Simulation summary

formula, space group, system, method, remark, result, expt.
defect chalcopyrite HgIn2Te4, #82, -, r2SCAN+rVV10, -, r2SCAN Boltzmann-transport lattice thermal conductivity κl along the best-conducting direction at 300 K 1.53 W/m·K, -
Mg5Pd10Si16, #216, -, DFT (r2SCAN), -, ρ_calc 5.46 g/cm³; energy relative to competing phases 3 meV/atom; E_coh 4.46 eV/atom; D(EF) 0.20 per eV per atom, -
BiHg2I2, #2, -, r2SCAN+rVV10, -, ρ_calc 7.96 g/cm³; energy relative to competing phases 14 meV/atom; E_coh 1.65 eV/atom, -
TbWC2, Pnma, -, "r2SCAN, for the best-conducting or the mean polarisation", above a zero of ε1 at 1.22 eV that is too damped to count, lowest plasmon energy ħω_p (highest-conductivity or averaged polarization) 17.05 eV, -
Co3Pd8, C2/m, (113) surface, DFT (r2SCAN), -, WF 4.91 eV, -
CaNi2Cu3, #191, -, DFT (r2SCAN), -, G-modulus 57 GPa; elastic modulus 147 GPa, -
CaFe3Al9, #12, -, DFT (r2SCAN), -, bulk elastic modulus 102 GPa, -
ScTi2O5, #15, -, DFT (r2SCAN), -, spectral width of the hyperbolic region 0.00 eV; CIELAB chroma 5; L* 42; a* (redness/greenness) -5; CIELAB b* -2; integrated solar absorptance A_sol of an optically flat surface 80 %, -
Tb2Cr2C3, C2/m, -, "r2SCAN, from the optical spectrum", -, plasma frequency of the Drude term 2.12 eV, -
CuMnO2, #12, -, Boltzmann equation in r2SCAN+U, -, "coherence fraction κC/κL at 300 K (r2SCAN+U, BTE) 1.00 %; mean fractional linewidth ⟨Γ/ω⟩ at T = 300 K from the r2SCAN+U phonon Boltzmann equation 2.10 %", -
Ag6ZnIn2, #63, -, DFT (r2SCAN), -, ρ_calc 9.64 g/cm³; energy relative to competing phases 19 meV/atom; E_coh 2.64 eV/atom; D(EF) 0.29 per eV per atom, -
Ag3AsS4, #31, -, r2SCAN+rVV10, -, volume 21.8 A^3/atom, volume 22.33 Å³/atom (diffraction)
Ca2Zr7O16, #148, -, hybrid DFT (HSE06), -, calculated direct band gap 5.62 eV; calculated band-gap energy (incl. SOC) 5.49 eV, -
Rh3ZnAl2, P4/mmm, -, DFT (r2SCAN), -, ρ_calc 8.98 g/cm³; energy relative to competing phases -5 meV/atom; E_coh 5.14 eV/atom; D(EF) 0.21 per eV per atom, -
YMn2O6, #162, -, DFT (r2SCAN), -, bulk elastic modulus 173 GPa, -
Na2Ti2As2O, #139, -, DFT (r2SCAN), -, ρ_calc 4.06 g/cm³; energy relative to competing phases -37 meV/atom; E_coh 4.31 eV/atom, -
Hf2NbC3(10-12), #164, -, DFT (r2SCAN), -, WF 3.62 eV, -
SiSe, Pnma, -, "AMSET without the carriers' screening of phonons (r2SCAN's bands fitted to HSE06's, with spin-orbit coupling)", -, "relative contribution of polar optical phonons to electron scattering in the pure crystal at 300 K 81 %; best-to-worst-axis S²σ ratio at 300 K from AMSET, at the electron concentration that maximizes the best-axis S²σ 2.1; n-type PF_max at 300 K (AMSET, best axis) 25.8 μW/(cm K²); AMSET n-type conductivity at 300 K for n = 10¹⁹ cm⁻³ 263 S/cm; AMSET-calculated mobility at 300 K for an electron concentration of 10¹⁹ cm⁻³ 164 cm²/(V s)", -
spinel CuRh2S4, -, -, "phonons alone in r2SCAN, at 300 K", -, electron mean free path λ at 300 K (r2SCAN) 1.4 nm, -
TlTbZnTe3, #63, -, r2SCANh, -, enthalpy of formation -1.05 eV/atom, -
SrSiTeO6, #149, -, "an optimally tuned hybrid (PBE-based, with a spin-orbit correction)", -, calculated smallest vertical gap minus fundamental gap at the optimally tuned hybrid level 0.17 eV, -
Ba6PtCu(100), #38, -, DFT (r2SCAN), -, γ_surf 0.31 J/m2, -
AgAlSiTe4, #82, -, an optimally tuned hybrid with spin-orbit coupling, -, calculated band gap 1.92 eV, -
Zn5In2Te8, #119, -, "AMSET without the carriers' screening of phonons (r2SCAN's bands fitted to HSE06's, with spin-orbit coupling)", -, "relative contribution of polar optical phonons to electron scattering in the pure crystal at 900 K 96 %; best-to-worst-axis S²σ ratio at 900 K from AMSET, at the electron concentration that maximizes the best-axis S²σ 1.1; n-type PF_max at 900 K (AMSET, best axis) 11.7 μW/(cm K²); AMSET n-type conductivity at 900 K for n = 10¹⁹ cm⁻³ 94 S/cm; AMSET-calculated mobility at 900 K for an electron concentration of 10¹⁹ cm⁻³ 59 cm²/(V s)", -